With MACE-MPA-0 (machine-learned potential), we obtain for RuCoGeSi in P21, No. 4 a Voigt–Reuss–Hill shear modulus of 100.6 GPa, a VRH Young's modulus of 256.2 GPa, a ν_VRH of 0.273, a speed of sound (longitudinal, polycrystalline) of 6.194 km/s, a transverse wave speed cT in a polycrystalline solid of 3.460 km/s and an elastic-constant Debye temperature TD of 489.3 K.

Calculations on IrCo3Si4 (iridium cobalt silicide) in R3, No. 146 with GFN1-xTB (tight binding) yield a Voigt–Reuss–Hill shear modulus of 62.82 GPa, a VRH Young's modulus of 168.0 GPa, a C11 of 260.6 GPa, a C12 of 136.9 GPa, a C13 of 131.0 GPa and a C33 of 234.3 GPa.

Calculations on galena (lead sulphide) in Fm-3m, No. 225 with DFT-PBE yield a Voigt–Reuss–Hill shear modulus of 29.68 GPa, a VRH Young's modulus of 74.91 GPa, a C11 of 122.5 GPa, a C12 of 17.50 GPa, a C44 of 19.87 GPa and a ν_VRH of 0.262. Experimentally, it has a shear modulus of 27.9 GPa (isotropic average of measured elastic constants), a Young's modulus of 84 GPa (cubic, 293 K, polycrystal average from single-crystal data), a C11 of 127 GPa (rock salt, 300 K), a C12 of 29.8 GPa (300 K), a C44 of 25 GPa (galena, single crystal, 298 K) and a Poisson's ratio of 0.276 (isotropic average of measured elastic constants).

Calculations on TaWMo2 in P2/m with PET-OMat-S (machine-learned potential) yield a Voigt–Reuss–Hill shear modulus of 98.13 GPa, a VRH Young's modulus of 260.2 GPa and a ν_VRH of 0.326.

Calculations on ilmenite LN with vdW-DF2 yield a Voigt–Reuss–Hill shear modulus of 30.18 GPa, a VRH Young's modulus of 80.34 GPa, a C11 of 199.1 GPa, a C12 of 89.32 GPa, a C13 of 19.07 GPa and a C33 of 114.8 GPa. Measurements on LiNbO3 (R3c) find a shear modulus of 68 GPa and a Young's modulus of 170 GPa.

Calculations on B1 strontium monotelluride with DFT-PBE yield a Voigt–Reuss–Hill shear modulus of 22.70 GPa, a VRH Young's modulus of 56.02 GPa, a C11 of 81.56 GPa, a C12 of 11.80 GPa, a C44 of 16.92 GPa and a ν_VRH of 0.234.

Calculations on LiI3O8 in P-4, No. 81 with SevenNet-0 (machine-learned potential) yield a Voigt–Reuss–Hill shear modulus of 8.78 GPa, a VRH Young's modulus of 22.81 GPa, a C11 of 29.16 GPa, a C12 of 17.85 GPa, a C13 of 11.00 GPa and a C33 of 31.83 GPa.

With PET-MAD-S 1.6+D3(BJ) (machine-learned potential), we obtain for Sb4Se3TeS2 in Cm, No. 8 a Voigt–Reuss–Hill shear modulus of 13.62 GPa, a VRH Young's modulus of 35.14 GPa, a Γ-point frequency of the computational cell's topmost phonon branch of 246.2 cm⁻¹, a mixing enthalpy with respect to P-1 Sb4Se3Te3 and P-1 Sb4Se3S3 of -10.20 meV atom⁻¹ and a ν_VRH of 0.290.

Calculations on γ-CuBr in F-43m with AM05 yield a Voigt–Reuss–Hill shear modulus of 11.12 GPa, a VRH Young's modulus of 31.01 GPa, a C11 of 56.85 GPa, a C12 of 44.55 GPa, a C44 of 16.53 GPa and a ν_VRH of 0.394. Experimentally, it has a C11 of 43.5 GPa, a C12 of 34.9 GPa and a C44 of 14.7 GPa.

With PET-OMAD-S (machine-learned potential), we obtain for Ge2Sn3Si3 in R3m, No. 160 a Voigt–Reuss–Hill shear modulus of 29.58 GPa, a VRH Young's modulus of 76.02 GPa, a C11 of 102.5 GPa, a C12 of 39.04 GPa, a C13 of 33.64 GPa and a C33 of 112.8 GPa.

With EAM (force field), we obtain for Fe2CoNi intermetallic in Cm, No. 8 a Voigt–Reuss–Hill shear modulus of 45.96 GPa, a VRH Young's modulus of 124.6 GPa, a ν_VRH of 0.355, a speed of sound (longitudinal, polycrystalline) of 4.938 km/s, a transverse wave speed cT in a polycrystalline solid of 2.338 km/s and an elastic-constant Debye temperature TD of 348.8 K.

With PET-MAD-S 1.6 (machine-learned potential), we obtain for Cs2Pd3S4 (cesium palladium sulfide) in Fmmm, No. 69 a Voigt–Reuss–Hill shear modulus of 11.24 GPa, a VRH Young's modulus of 29.41 GPa, a ν_VRH of 0.309, a speed of sound (longitudinal, polycrystalline) of 2.877 km/s, a transverse wave speed cT in a polycrystalline solid of 1.513 km/s and an elastic-constant Debye temperature TD of 168.3 K.